RuCuAl$_2$ [P4/mmm] by PBE (remark: without LO-TO splitting) => ω$_{max}$(Γ) 396 cm⁻¹
germanium carbide [R-3m] by HSE06 => calculated energy band gap 1.1 eV
IrCuAl$_2$ [Cmme], (110) slab, 4.3 Å thick film by rev-vdW-DF2 => density of states N(E) averaged over approximately E$_F$ ± 0.2 eV 0.585 states/eV per atom
CaAl$_2$Si$_2$ [P-3m1], aluminum-site lead, 1 of 12 replaced by PBE => ΔE$_{sub}$ 1.5 eV
C15 ScNi$_2$, nickel-site copper, 25% Cu doping by PBE => density of states N(E) averaged over approximately E$_F$ ± 0.4 eV 0.694 states/eV per atom
NaCl-type cesium chloride, (001) slab, 14.2 Å thick film by PBE => specific surface energy 0.1 J/m2
Ti$_3$MoN$_2$ [Imm2], -3% biaxial strain in the (001) plane, {001} in the parent tetragonal cell by LDA => density of states N(E) averaged over approximately E$_F$ ± 0.4 eV 0.662 states/eV per atom
Zn$_3$SSe$_2$ [P3m1], selenium-site chlorine (site 1 of 2), 1 of 8 replaced by PBE => ΔE$_{sub}$ 1.1 eV
YScSi$_2$O$_7$ [C2] by MACE-MPA-0 (machine-learned potential) => G$_{Hill}$ 63.60 GPa, Hill-averaged Young's modulus 165.9 GPa, ΔH$_{mix}$ relative to Sc$_2$Si$_2$O$_7$ (C2/m) and Y$_2$Si$_2$O$_7$ (C2/m) -0.011 meV per atom, polycrystalline Poisson's ratio ν (Hill average) 0.304, aggregate compressional wave velocity V$_P$ 7.880 km/s, polycrystalline shear wave velocity 4.181 km/s
ZB indium phosphide by PBE+D3(BJ) => average volume per atom 26 Å³ per atom [experiment: volume 25.41 Å³/atom (diffraction)]
HfSSe [P3m1], two-dimensional structure, N = 2 layers by LDA (remark: doubtful) => ionization potential 6.0 eV
B1 lutetium nitride, (110) slab, 10.1 Å thick film by RPBE => calculated energy band gap 0.5 eV [experiment: bulk LuN (rock-salt, Fm-3m): band gap 1.55 eV]
BeFeNi$_2$ [P4/mmm], (110) slab, 5.4 Å thick film by PBE => ⟨d$_{NN}$⟩ 2.291 Å, slab thickness d between the centres of the outermost atoms 3.549 Å, minimum nearest-neighbour distance 2.205 Å
ordered CsI$_{0.25}$Br$_{0.75}$ [Im-3m] by PBE => relative permittivity ε$_r$ (electronic contribution, averaged over directions) 2.987, direction-averaged n(0) 1.728, signed birefringence (n$_ε$ − n$_ω$) 0.000
BaCuF$_4$ [Cmc2$_1$], (010) slab, 7.1 Å thick film by PBEsol => vacuum work function 6.0 eV
MnSbS2Br [C2/m] by PET-OMat-S (machine-learned potential) => heat of formation -0.5 eV/atom